Formula; Space group; Case; measured; Method; Remark; Result
trigonal CaMg5Bi4; P-3m1, trigonal; -; -; PET-OMAD-S (machine-learned potential); -; compression modulus 39 GPa
FeSi; Pm-3m; -; FeSi (cubic B20, P213): highest zone-centre phonon 454 cm⁻¹ (single crystal, 4 K, far-infrared reflectivity); PET-MAD-S 1.6 (machine-learned potential); without LO-TO splitting; ω_max(Γ) 346 cm⁻¹
BaLaCu2Zn2; P-3m1; -; -; r²SCAN+SOC; -; V/N 23.9 Å^3/atom
monoclinic NiC2N2SeS; Cm, monoclinic; +3% strain along [010], no Poisson relaxation; -; HISS; -; theoretical E_g 3.18 eV
orthorhombic MgZnSiO4; Cmc21, orthorhombic; -; -; LC-ωPBE; -; V/N 8.7 Å^3/atom
tetragonal CaAl2GaSi; I4mm, tetragonal; -; -; DFT-PBEsol; -; E_form -0.30 eV atom⁻¹
Ti3Mo2Cu; P4/mmm; -; -; DFT-r2SCAN; -; "basal-plane ρ_e-ph at 300 K 33.66 uOhm cm; phonon-limited resistivity along the c axis at 300 K 67.83 uOhm cm; total EPC strength λ 0.961; 300 K electron mean free path 2.294 nm"
tetragonal InP; P42/mnm, tetragonal; -; InP (F-43m): band gap 1.34 eV (298 K); GW (G0W0@r²SCAN); -; theoretical E_g 1.49 eV
ZnAlPO; Pca21; -; -; SevenNet-l3i5 (machine-learned potential); -; E_form -1.04 eV atom⁻¹
tetragonal YAg2Ga2; I4/mmm, tetragonal; -; -; PET-MAD-S 1.6 (machine-learned potential); -; V/N 19.3 Å^3/atom
tetragonal Cu2InAlTe4; I-42m, tetragonal; -; -; PET-OMAD-S+D3(BJ) (machine-learned potential); -; "Voigt–Reuss–Hill shear modulus 20.01 GPa; polycrystalline Young's modulus (Hill) 53.84 GPa; elastic stiffness coefficient c11 73.84 GPa; elastic stiffness coefficient c12 50.66 GPa; elastic stiffness coefficient c13 50.03 GPa; elastic stiffness coefficient c33 73.51 GPa"
FrRbK2OI2; I4mm; -; -; DFT-PBEsol; doubtful; hole eff. mass (directional harmonic avg.) 1.869 m₀
rhombohedral Zn2Cd3S3Se2; R3m, rhombohedral; -; -; DFT-PBEsol; -; "hole eff. mass (directional harmonic avg.) 0.257 m₀; Voigt–Reuss–Hill shear modulus 20.01 GPa; polycrystalline Young's modulus (Hill) 54.09 GPa; elastic stiffness coefficient c11 88.37 GPa; elastic stiffness coefficient c12 43.35 GPa"
trigonal Hf2CN4; P-3m1, trigonal; -; -; MACE-MPA-0 (machine-learned potential); -; V/N 12.2 Å^3/atom
tetragonal MoGeSi; I4mm, tetragonal; -; -; rev-vdW-DF2; -; "density of states within about 0.2 eV of the Fermi energy 0.150 states/eV per atom; average v_F 4.242 10⁵ m/s"
monoclinic CdBi2Te2Se2; C2, monoclinic; -; -; PET-OMat-S (machine-learned potential); -; lowest zone-center optical phonon frequency (negative if imaginary) 36.55 cm⁻¹
rhombohedral InGa5B2P8; R3m, rhombohedral; -; -; DFT-r2SCAN; without LO-TO splitting; ω_max(Γ) 727 cm⁻¹
Zn2GeSiAs4; I-4; -; -; DFT-r2SCAN; -; theoretical min. direct gap 1.084 eV
wurtzite CdO; P63mc, hexagonal; -; CdO (rock-salt, Fm-3m): band gap 0.8 eV (298 K, indirect); HISS; -; theoretical E_g 1.88 eV
orthorhombic TiGeO4; Cmmm, orthorhombic; +1.5% strain along [001], no Poisson relaxation; -; rMS-RPBEl; -; "energy difference ΔE with respect to the unstrained lattice 2.390 meV per atom; uniaxial stress (+ tensile, − compressive) 6.661 GPa"
monoclinic Mg2ZnCdSe4; Cm, monoclinic; ε_biax = +1% in the (010) plane; -; DFT-r2SCAN; -; ε_s 8.3
orthorhombic InGa2SbAs2; Imm2, orthorhombic; -; -; r²SCAN+D3(BJ); doubtful: the gap is so narrow that the bands may be crossed or inverted; theoretical E_g 0.03 eV
rhombohedral NiSiO3; R-3, rhombohedral; -1.5% uniaxial strain parallel to [0001]; -; DFT-PBEsol; -; magnetic moment per atom 0.40 μ_B/atom
rhombohedral Ag2CdSnBr6; R3, rhombohedral; -; -; PBEsol+D3(BJ); -; theoretical min. direct gap 2.206 eV